DFT results

triclinic WO<sub>3</sub> by r²SCAN+rVV10 → volume per atom 13 Å3/atom [experimental value: volume 13.19 Å³/atom (diffraction)]
InCs<sub>4</sub>I<sub>5</sub> in I4 by r²SCAN+rVV10 → volume per atom 53 Å3/atom
ZnAl2GeN4 in I-42m by r2SCAN → volume per atom 11 Å3/atom
ordered GeTe<sub>0.8</sub>Se<sub>0.2</sub> in I4/mmm by r²SCAN+rVV10 → volume per atom 25 Å3/atom
Zr<sub>8</sub>Mg in Cmcm by PBEsol → volume per atom 22 Å3/atom
MoLa<sub>6</sub>O<sub>12</sub> in R-3 by r²SCAN+U → volume per atom 16 Å3/atom
NbVO5 in Pnma by r2SCAN → volume per atom 16 Å3/atom
Bi4Sb2S9 in P21/m by r²SCAN+rVV10 → volume per atom 25 Å3/atom
Bi2CdTiO6 in R3 by r2SCAN → volume per atom 14 Å3/atom
Al<sub>2</sub>CuTh in Cmcm by r2SCAN → volume per atom 20 Å3/atom
Al<sub>3</sub>Pd<sub>4</sub>La<sub>2</sub> in Cmce by r²SCAN+rVV10 → volume per atom 19 Å3/atom
IrYGe in Pnma by r²SCAN+rVV10 → volume per atom 18 Å3/atom
RhNi<sub>3</sub>Ge<sub>8</sub> in Pm-3m by r2SCAN → volume per atom 16 Å3/atom
NiLa<sub>2</sub>S in C2/m by r²SCAN+rVV10 → volume per atom 25 Å3/atom
Ti<sub>7</sub>Ni<sub>16</sub>SiO<sub>32</sub> in P-43m by HSE06 → volume per atom 10 Å3/atom
RuTi<sub>8</sub>La<sub>7</sub>Sb<sub>8</sub>O<sub>48</sub> in C2 by r²SCANh → volume per atom 13 Å3/atom
K2Ni3F8 in C2/m by r²SCAN+U → volume per atom 15 Å3/atom
Lu<sub>2</sub>O<sub>2</sub>S in P-3m1 by r²SCAN+rVV10 → volume per atom 15 Å3/atom
TiPdTe<sub>2</sub> in P2<sub>1</sub>/c by r²SCAN+rVV10 → volume per atom 25 Å3/atom
Co(HCO<sub>2</sub>)<sub>2</sub>·2H<sub>2</sub>O in P2<sub>1</sub>/c by r²SCAN+U → volume per atom 9 Å3/atom [experimental value: volume 9.44 Å³/atom (100 K, diffraction)]
BeGeN<sub>2</sub> in Pna2<sub>1</sub> by r²SCAN+rVV10 → volume per atom 9 Å3/atom
ReW<sub>7</sub>Y<sub>16</sub>O<sub>48</sub> in P1 by r2SCAN → volume per atom 13 Å3/atom
Bi<sub>2</sub>In<sub>5</sub> in C2/m by r²SCAN+rVV10 → volume per atom 28 Å3/atom
AlFe<sub>2</sub>Th in Pmma by r2SCAN → volume per atom 18 Å3/atom
InMg<sub>2</sub>PN<sub>4</sub> in Pmn2<sub>1</sub> by r²SCANh → volume per atom 12 Å3/atom
BaBPO5 in P3221 by HSE06 → volume per atom 13 Å3/atom [experimental value: volume 12.92 Å³/atom (diffraction)]
OsZrP in P-62m by r²SCAN+rVV10 → volume per atom 15 Å3/atom
perovskite-type Rh<sub>3</sub>LaB by r2SCAN → volume per atom 15 Å3/atom [experimental value: volume 15.27 Å³/atom (diffraction)]
HgPm<sub>4</sub>Se<sub>3</sub> in I4/mmm by r2SCAN → volume per atom 27 Å3/atom
Sr10O(PO4)6 in P3 by r2SCAN → volume per atom 15 Å3/atom
Pd<sub>5</sub>AgS<sub>8</sub> in F-43m by r2SCAN → volume per atom 19 Å3/atom
PbBe<sub>16</sub>Ge<sub>8</sub>Si<sub>7</sub>P<sub>32</sub> in I-4 by r²SCANh → volume per atom 17 Å3/atom